First-principles data

| Compound | Space group | Case | Method | Result | lab value |
|---|---|---|---|---|---|
| NiVO$_3$ | P$\bar{1}$, No. 2 | - | r2SCANh | energy of formation -2.23 eV per atom | - |
| Cs$_2$SiP$_2$ | Ibam, No. 72 | - | r2SCAN | calculated band gap 1.62 eV | - |
| LaAlTeO$_6$ | P312, No. 149 | temperature: 300 | Boltzmann equation in PET-MAD, on a structure that the potential relaxed and DFT didn't | mean lattice thermal conductivity at 300 K by the Boltzmann equation in a learned potential 8.46 W/(m K); lattice thermal conductivity in its best direction at 300 K by the Boltzmann equation in a learned potential 8.69 W/(m K); lattice thermal conductivity in its worst direction at 300 K by the Boltzmann equation in a learned potential 8.00 W/(m K); ratio of the best direction's lattice thermal conductivity to the worst's at 300 K by the Boltzmann equation in a learned potential 1.09; mean lattice thermal conductivity with one isotope of each element at 300 K by the Boltzmann equation in a learned potential 8.51 W/(m K); mean width of the phonons, as a share of their frequency, at 300 K by the Boltzmann equation in a learned potential 1.14 % | - |
| Ge5P6 | C2/m | temperature: 300 | Boltzmann equation in the hybrid HSE06 | mean lattice thermal conductivity at 300 K by the Boltzmann equation in HSE06 21.10 W/(m K); lattice thermal conductivity in its worst direction at 300 K by the Boltzmann equation in HSE06 1.91 W/(m K); ratio of the best direction's lattice thermal conductivity to the worst's at 300 K by the Boltzmann equation in HSE06 25.96; mean width of the phonons, as a share of their frequency, at 300 K by the Boltzmann equation in HSE06 0.32 %; share of the lattice thermal conductivity that is tunnelling between modes at 300 K by the Boltzmann equation in HSE06 0.44 % | - |
| ordered Zr$_{0.5}$Ti$_{0.5}$ | P$\bar{6}$m2, No. 187 | - | r2SCAN | bulk modulus 93 GPa | Zr0.5Ti0.5 (alloy, P63/mmc): bulk modulus 93.4 GPa (298 K, ultrasonic sound velocities) |
| Al$_2$CN | Pm, No. 6 | - | r2SCAN, from the Fermi surface | mean plasma frequency 3.55 eV | - |
| Fe$_3$Ge$_2$O$_8$ | P2$_1$/c, No. 14 | - | r2SCAN+U | bulk modulus 141 GPa | - |
| CaGeSe$_2$ (010) surface | Pm, No. 6 | - | r2SCAN+rVV10 | surface energy 0.61 J/m² | - |
| LaCeCuO4 | P3m1 | temperature: 300, grain: 50 | Boltzmann equation in the hybrid HSE06 | mean lattice thermal conductivity at 300 K by the Boltzmann equation in HSE06 5.32 W/(m K); lattice thermal conductivity in its worst direction at 300 K by the Boltzmann equation in HSE06 5.10 W/(m K); ratio of the best direction's lattice thermal conductivity to the worst's at 300 K by the Boltzmann equation in HSE06 1.06; mean width of the phonons, as a share of their frequency, at 300 K by the Boltzmann equation in HSE06 3.08 %; share of the lattice thermal conductivity that is tunnelling between modes at 300 K by the Boltzmann equation in HSE06 4.63 %; mean lattice thermal conductivity in HSE06 at 300 K in grains of 50 nm 2.9 W/(m K) | - |
| YGeSiH4BrF2 | P2/m | - | r2SCAN | energy of formation -1.42 eV per atom | - |
| tantalum disilicide | I4/mmm, No. 139 | - | G0W0@r2SCAN | lifetime of electrons at 2 eV by G0W0 17.1 fs; inelastic mean free path of electrons at 2 eV by G0W0 13.4 nm; inelastic mean free path of electrons at 5 eV by G0W0 2.5 nm; lifetime of holes at 2 eV by G0W0 8.9 fs; inelastic mean free path of holes at 2 eV by G0W0 5.2 nm | - |
| Ni$_3$GaAlGe | P$\bar{6}$m2, No. 187 | - | PBEsol | volume 13.7 Å³ per atom | - |
| SrLaC$_4$ | I4$_1$/amd, No. 141 | - | revTPSS | energy of formation -0.17 eV per atom | - |
| Bi2O3 | Pnma | - | r2SCANh | electronic permittivity 5.43; lowest optical vibration at Γ 12 cm⁻¹; highest vibration at Γ, with the longitudinal shift 607 cm⁻¹ | - |
| LuZnHfN$_3$ | R3m, No. 160 | - | r2SCAN+rVV10 | energy of formation -1.55 eV per atom | - |
| ordered Ga$_{0.8}$Al$_{0.2}$ | I4/m, No. 87 | - | r2SCAN | volume 17.3 Å³ per atom | - |
| ScAsSe | P4/nmm, No. 129 | - | PBEsol | density 5.83 g/cm³; energy above competing phases -24 meV/atom; states at Fermi level 0.21 per eV per atom | - |
| Sc$_4$CON$_2$ | R$\bar{3}$m, No. 166 | - | r2SCAN | energy of formation -2.10 eV per atom | - |
| Cu$_2$In$_2$O$_5$ | Pna2$_1$, No. 33 | - | r2SCAN+U with independent particles and r2SCAN+U's gap, at long wavelengths | long-wave birefringence by independent particles 0.137; long-wave refractive index by independent particles 2.22 | - |
| ordered Mg$_{0.5}$Zn$_{0.5}$In$_2$GeN$_4$ | P1, No. 1 | - | r2SCANh | volume 13.3 Å³ per atom | - |
| rock-salt yttrium monotelluride | Fm$\bar{3}$m, No. 225 | - | LDA | shear modulus 27 GPa; Young's modulus 73 GPa | - |
| silver niobate | R3c, No. 161 | - | r2SCAN | density 6.73 g/cm³; energy above competing phases 15 meV/atom; cohesive energy 5.64 eV/atom | AgNbO3 (phase not stated): density 6.8 g/cm³ (theoretical (X-ray) density) |
| 4H-gallium arsenide | - | - | r2SCAN+rVV10 | energy of formation -0.43 eV per atom | GaAs (F-43m): formation enthalpy -87.8 kJ/mol (at 298 K, by tin solution calorimetry) |
| ScHf5C6 | P4/mmm | - | r2SCAN | bulk modulus 229 GPa | - |